* hexagonal Ca<sub>3</sub>Ni<sub>3</sub>Cu<sub>5</sub>Sn<sub>4</sub> (P6<sub>3</sub>mc): DFT-PBE a-axis length 9.150 Å, lattice constant c 7.574 Å
* parascandolaite (potassium magnesium fluoride): DFT-PBE a-axis length 4.046 Å, mass density 3.019 g cm⁻³, mean nearest-neighbour (NN) spacing 2.191 Å, minimum distance from Mg to its nearest neighbors 2.023 Å, longest Mg bond length in the first coordination shell 2.023 Å; vs experiment: a = 3.973 Å (perovskite), density = 3.15 g/cm³ (perovskite)
* monoclinic ordered GeSe<sub>0.8</sub>Te<sub>0.2</sub> (C2/m): DFT-r2SCAN a-axis length 13.34 Å, cell parameter along the b axis 4.027 Å, lattice constant c 9.881 Å, mass density 5.795 g cm⁻³, mean nearest-neighbour (NN) spacing 2.755 Å, β (conventional cell) 119.4 °
* InAlO3 (R3c), +1.5% biaxial strain in the (0001) plane: DFT-PBE a-axis length 5.277 Å, lattice constant c 13.38 Å, mass density 5.860 g cm⁻³, mean nearest-neighbour (NN) spacing 1.967 Å, minimum distance from O to its nearest neighbors 1.922 Å, longest O bond length in the first coordination shell 2.314 Å
* rhombohedral ordered ZnSn<sub>0.5</sub>Ge<sub>0.5</sub>O<sub>3</sub> (R3): DFT-PBEsol a-axis length 5.161 Å, lattice constant c 13.58 Å, mass density 6.649 g cm⁻³, mean nearest-neighbour (NN) spacing 1.944 Å, minimum distance from Ge to its nearest neighbors 1.894 Å, longest Ge bond length in the first coordination shell 1.948 Å
* trigonal Cs<sub>3</sub>Cr<sub>5</sub>O<sub>9</sub> (P31m): PBE+U a-axis length 9.145 Å, lattice constant c 6.238 Å
* trigonal AgInO<sub>2</sub> (silver indium oxide) (P3m1), at 4 GPa: DFT-PBE a-axis length 3.489 Å, lattice constant c 6.133 Å, mass density 6.541 g cm⁻³, mean nearest-neighbour (NN) spacing 2.108 Å, average nearest-neighbor distance at the 4-coordinate Ag site 2.285 Å
* rhombohedral Fe<sub>3</sub>NO<sub>4</sub>F<sub>3</sub> (R3): PBE+U a-axis length 12.46 Å, lattice constant c 4.042 Å
* GeSi7 (P3m1): DFT-r2SCAN a-axis length 3.847 Å, lattice constant c 12.73 Å, mass density 2.740 g cm⁻³, mean nearest-neighbour (NN) spacing 2.361 Å
* hexagonal MoN (molybdenum mononitride) (P6<sub>3</sub>/mmc), -3% biaxial strain in the (0001) plane: DFT-PBE a-axis length 2.772 Å, lattice constant c 11.59 Å, mass density 9.469 g cm⁻³, mean nearest-neighbour (NN) spacing 2.142 Å, minimum distance from Mo to its nearest neighbors 2.126 Å, longest Mo bond length in the first coordination shell 2.193 Å; vs experiment: unstrained MoN (phase not stated): density = 9180 kg/m³
* CaCrO4 (I41/amd): DFT-PBEsol a-axis length 7.226 Å, lattice constant c 6.221 Å, mass density 3.191 g cm⁻³, mean nearest-neighbour (NN) spacing 1.767 Å; vs experiment: a = 7.25, c = 6.34 Å (ZrSiO4 type), density = 3.12 g/cm³
* orthorhombic HfVSi<sub>4</sub> (Amm2), at 10 GPa: DFT-PBE a-axis length 3.559 Å, cell parameter along the b axis 3.505 Å, lattice constant c 13.32 Å, mass density 6.834 g cm⁻³, mean nearest-neighbour (NN) spacing 2.482 Å, minimum distance from V to its nearest neighbors 2.532 Å
* rhombohedral GeSb<sub>2</sub>Se<sub>4</sub> (R-3m): DFT-PBEsol a-axis length 3.868 Å, lattice constant c 38.01 Å, mass density 6.392 g cm⁻³, mean nearest-neighbour (NN) spacing 2.754 Å, minimum distance from Sb to its nearest neighbors 2.805 Å, longest Sb bond length in the first coordination shell 2.805 Å
* Zr2Mo2InTe8 (Imm2): DFT-PBE a-axis length 7.814 Å, cell parameter along the b axis 8.349 Å, lattice constant c 11.57 Å, mass density 6.644 g cm⁻³, mean nearest-neighbour (NN) spacing 2.765 Å, minimum distance from Mo to its nearest neighbors 2.697 Å
* triclinic LiGaMo<sub>2</sub>O<sub>8</sub> (P-1), -2.4% biaxial strain in the (010) plane: DFT-r2SCAN a-axis length 6.559 Å, mass density 4.351 g cm⁻³, mean nearest-neighbour (NN) spacing 1.798 Å, minimum distance from Li to its nearest neighbors 1.933 Å, longest Li bond length in the first coordination shell 2.208 Å; vs experiment: LiGaMo2O8 (P-1): a = 6.723, b = 7.098, c = 7.258 Å (single crystal, 293 K, single-crystal diffraction, on the paper's own axes); unstrained LiGaMo2O8 (phase not stated): density = 4.13 g/cm³ (single crystal)
* Dy2Ni3Ga9 (Cmcm): DFT-PBE a-axis length 12.85 Å, cell parameter along the b axis 7.450 Å, lattice constant c 9.461 Å